Benchmark for Pb2Mn2CrO9 (P-1)

Volume
- experiment: 12.99 Å³/atom (diffraction)
- calculated, r²SCAN+U: 13.12 Å³/atom